First-principles data

We ran PET-MAD-S 1.6 (machine-learned potential) on Ir3Zn (Cmmm) and found that its cell volume per atom is 14.1 Å³/atom. When Co5In3 (Im-3m) is calculated with MACE-MPA-0 (machine-learned potential), the K_0 is 141 GPa. When Sc2Tl2SSe3 (P3m1) is calculated with HSE06, the calculated VBM–CBM gap is 1.22 eV. We ran r2SCAN+D3(BJ) on TiSnPtS6 (R3) (at p = 2 GPa) and found that its ΔV/V_0 is -5.330 %. When L12 FePt3 (Pm-3m) is calculated with r²SCAN (remark: not the ground state), the softest optical mode frequency at q = 0 (negative if unstable) is 105.4 cm-1. When Au2InAlTe4 (I-4) (using the Ag2InAlTe4 cell parameters) is calculated with r²SCAN, the ⟨d_NN⟩ is 2.716 Å and the average Au-site bond length (4 nearest neighbors) is 2.767 Å. We ran r²SCAN on LiLuS2 (I4_1/amd) and found that its formation energy from the elements is -2.11 eV atom⁻¹. When SrLaN4 (C2) is calculated with PET-OMAD-S (machine-learned potential), the shear modulus (VRH average) is 26.68 GPa, the Young's modulus E in the Hill approximation is 71.92 GPa, the VRH Poisson's ratio is 0.348, the polycrystalline P-wave velocity is 4.667 km/s, the speed of sound (shear waves, polycrystal) is 2.255 km/s and the elastic Debye temperature θ_D is 306.6 K. When AlPS3Se (P1) (-0.8% biaxial strain in the (001) plane) is calculated with MS-PBEl, the ΔE vs. the undeformed cell is 0.296 meV per atom and the ⟨σ_∥⟩ (tension positive) is -0.183 GPa. Experimentally, CuSe (P63/mmc) has a density of 5.99 g/cm³ (298 K). We ran rVV10 on CuSe (C2/m) and found that its calculated density is 6.179 g/cc, its ⟨d_NN⟩ is 2.389 Å, its cell length a is 7.116 Å, its unit-cell parameter b is 3.654 Å, its length of lattice vector c is 6.353 Å and its β (conventional cell) is 111.9 degrees. When NbC (Fm-3m) is measured, the volume is 11.16 Å³/atom (diffraction). When rock-salt niobium carbide is calculated with HSE06, the cell volume per atom is 11.0 Å³/atom. When Sc4Pt4Bi3Sb (P-43m) is calculated with r²SCAN, the calculated density is 10.53 g/cc, the ⟨d_NN⟩ is 2.777 Å, the cell length a is 6.460 Å, the mean Sb–neighbor distance (4 nearest neighbors) is 2.736 Å and the mean Bi–neighbor distance (4 nearest neighbors) is 2.818 Å. When Fe3MgSn2 (P6/mmm) is calculated with HSE06 (remark: doubtful), the elastic tensor component C44 is 30.36 GPa, the VRH Poisson's ratio is 0.244, the polycrystalline P-wave velocity is 4.565 km/s, the speed of sound (shear waves, polycrystal) is 2.655 km/s and the elastic Debye temperature θ_D is 328.3 K. We ran r²SCAN on TiSi4C5 (I-4m2) and found that its formation energy from the elements is -0.28 eV atom⁻¹. We ran GGA-PBEsol on KGeO6I (P312) (+2.4% [1-100] uniaxial strain) and found that its softest optical mode frequency at q = 0 (negative if unstable) is 101.5 cm-1, its direction-averaged optical dielectric constant is 3.166 and its directionally averaged long-wavelength refractive index is 1.779. When lithium orthoniobate (Li3NbO4) (Imm2) is calculated with GGA-PBEsol (remark: doubtful), the directional harmonic mean hole mass ⟨1/m_h*⟩⁻¹ is 3.229 m_0. When TaVIr2O8 (Immm) ((001) in-plane biaxial strain of +0.5%) is calculated with HSE06, the cell volume per atom is 10.8 Å³/atom. When BaAlSnH (P3m1) is calculated with DSH, the calculated VBM–CBM gap is 1.02 eV. When Cu2ZnSnS3Se (P1) (-1% uniaxial strain along [010]) is calculated with GGA-PBEsol (remark: without LO-TO splitting), the maximum zone-center phonon frequency (no LO-TO splitting) is 329 cm-1. When Sc3MgGa2 (P4/mmm) (on the lattice of Sc3ZnGa2) is calculated with GGA-PBEsol, the DOS within ~0.2 eV of E_F is 0.607 states/eV per atom. We ran HSE06 on In2SnI4 (C2/m) (at p = 0.5 GPa) and found that its calculated min. direct gap is 1.489 eV. When LuMo5 (P4/mmm) (-0.5% [100] uniaxial strain) is calculated with GGA-PBEsol (remark: without LO-TO splitting), the maximum zone-center phonon frequency (no LO-TO splitting) is 263 cm-1. When NiSiS3 (C2/m) (using the PdSiS3 cell parameters) is calculated with rVV10 (remark: without LO-TO splitting), the maximum zone-center phonon frequency (no LO-TO splitting) is 532 cm-1. When MgAg2SiS4 (P-42m) is calculated with LDA, the directional harmonic mean hole mass ⟨1/m_h*⟩⁻¹ is 1.147 m_0.